First-principles data

compound, symmetry, system, method, result, experiment
Fe3GeTa2, No. 194, -, r2SCAN meta-GGA, maximum magnetic moment on an individual atom 2.28 Bohr magnetons; magnetization 0.00 T; absolute DOS spin polarization at E_F 0.00 %; energy by which FM order is favored over the best competing order -17 meV per magnetic atom, -
CaCu2Ga3, No. 191, interstitial H (H_i), r2SCAN meta-GGA, interstitial hydrogen binding energy -0.58 eV; relaxation volume Ω_rel of an interstitial hydrogen atom 3.1 Å³; change in the cell's net magnetic moment due to a single hydrogen interstitial 0.00 Bohr magnetons, -
HfO6Si2, No. 15, -, r2SCAN meta-GGA, r2SCAN high-frequency relative permittivity 2.89, -
In3Se4, No. 166, -, r2SCAN+rVV10, bulk modulus K 41 GPa, -
Ag2CdGeS4(210) surface, No. 33, -, r2SCAN meta-GGA, surface formation energy 0.28 J/m², -
Se2Si, No. 14, Sb dopant on a Se site (Sb_Se), "the study of a defect (r2SCAN+rVV10, along one configuration coordinate)", full width at half height of the defect luminescence band at 300 K 0.28 eV; HR factor of the defect 4.9, -
In5P3Te3(132) surface, No. 25, -, r2SCAN+rVV10, surface formation energy 0.63 J/m², -
HOSiTi3, No. 63, -, r2SCAN meta-GGA, volume 11.1 A^3/atom, -
O6ScV2(010) surface, No. 8, "on: anion, u: V 3", r2SCAN+U with 3 eV on V, E_ads(H) on an anion -1.34 eV, -
Hg2SnSiAs4, I-4, neutral Sn vacancy, r2SCAN+rVV10, total magnetic moment change ΔM upon vacancy formation 0.00 Bohr magnetons, -
orthorhombic perovskite O3SnSr, No. 62, -, HSE06 hybrid DFT, theoretical energy gap 3.52 eV, band gap 4.1 eV
Ga2Nb3, No. 127, -, r2SCAN+rVV10, volume 16.6 A^3/atom, volume 16.77 Å³/atom (diffraction)